Calculated properties

## lithium niobate (LiNbO3) (C2/m, monoclinic), +1% biaxial strain in the (001) plane
PBE results
volume per atom: 13 Å^3/atom
experimental value: unstrained LiNbO3 (R3c): volume 10.61 Å³/atom (293 K, diffraction)

## copper manganese oxide CuMnO2 (P-1, triclinic)
PET-OMat-S (machine-learned potential) results
volume per atom: 12 Å^3/atom
experimental value: CuMnO2 (C2/m): volume 11.38 Å³/atom (diffraction)

## Ca4BiNbS8 (C2/m)
PBE results
volume per atom: 26 Å^3/atom

## EuZnSi (Immm), +0.8% biaxial strain in the (100) plane
PET-OMat-S (machine-learned potential) results
volume per atom: 22 Å^3/atom
experimental value: unstrained EuZnSi (P63/mmc): volume 23.02 Å³/atom (diffraction)

## FeSi-type ruthenium monosilicide (P213, cubic), at 6 GPa
r²SCAN results
volume per atom: 13 Å^3/atom

## scandium aluminum nitride Sc2AlN3 (I4/mmm, tetragonal), -1.2% biaxial strain in the (110) plane
LDA results
volume per atom: 10 Å^3/atom

## Si2GeSn (R3m)
PBE results
volume per atom: 25 Å^3/atom

## ruthenium iridium germanide RuIrGe (P63/mmc, hexagonal)
PET-MAD-S 1.6 (machine-learned potential) results
volume per atom: 14 Å^3/atom

## strontium platinum oxide SrPt3O6 (Cmmm, orthorhombic)
PBEsol results
volume per atom: 12 Å^3/atom

## tantalum aluminum carbide Ta3Al3C5 (P63/mmc, hexagonal)
r²SCAN results
volume per atom: 11 Å^3/atom

## SiMo4Ge7 (Pm, monoclinic), +1% biaxial strain in the (001) plane
PBEsol results
volume per atom: 15 Å^3/atom

## tantalum carbide (TaC) (R3m, rhombohedral)
PET-MAD-S 1.6 (machine-learned potential) results
volume per atom: 14 Å^3/atom
experimental value: TaC (Fm-3m): volume 11.04 Å³/atom (diffraction)

## intermetallic Fe4Co (I4/mmm, tetragonal)
MEAM (force field) results
volume per atom: 12 Å^3/atom

## cadmium oxide (CdO) (Fm-3m, cubic)
LDA results
volume per atom: 12 Å^3/atom
experimental value: volume 12.95 Å³/atom (diffraction)

## LaTiO2Se (P4/mmm, tetragonal)
SevenNet-l3i5 (machine-learned potential) results
volume per atom: 16 Å^3/atom

## LiSrLaNb3O9 (P3m1, trigonal)
PBE results
volume per atom: 13 Å^3/atom

## hafnium chromium nitride HfCrN2 (P3m1, trigonal)
PBEsol results
remark: not the ground state
volume per atom: 12 Å^3/atom

## ZrSi4C3Ge2 (R3m, rhombohedral), at 6 GPa
LDA results
remark: doubtful: the cells may differ in a second way, such as a distortion that only some of them made, so their differences needn't come from the stated change
volume per atom: 13 Å^3/atom

## cesium copper chloride CsCu2Cl3 (Cmcm, orthorhombic), -0.8% biaxial strain in the (001) plane
PET-OMat-S+D3(BJ) (machine-learned potential) results
volume per atom: 25 Å^3/atom
experimental value: unstrained CsCu2Cl3 (Cmcm): volume 26.32 Å³/atom (diffraction)

## t-zirconia
r²SCAN results
remark: doubtful
volume per atom: 11 Å^3/atom
experimental value: volume 11.16 Å³/atom (diffraction)

## indium monotelluride (InTe) (I4/mcm, tetragonal), +2% biaxial strain in the (001) plane
LDA results
volume per atom: 31 Å^3/atom
experimental value: unstrained InTe (Fm-3m): volume 29.22 Å³/atom (diffraction)

## tantalum platinum selenide TaPtSe4 (P2/m, monoclinic)
r2SCAN+rVV10 results
volume per atom: 23 Å^3/atom

## manganese iron nickel phosphide MnFeNi2P2 (Pmn21, orthorhombic), -2% uniaxial strain along [100]
PET-OMat-S (machine-learned potential) results
volume per atom: 11 Å^3/atom

## Al4PAs2Sb (Pmm2, orthorhombic), +0.5% uniaxial strain along [001]
PBEsol results
volume per atom: 24 Å^3/atom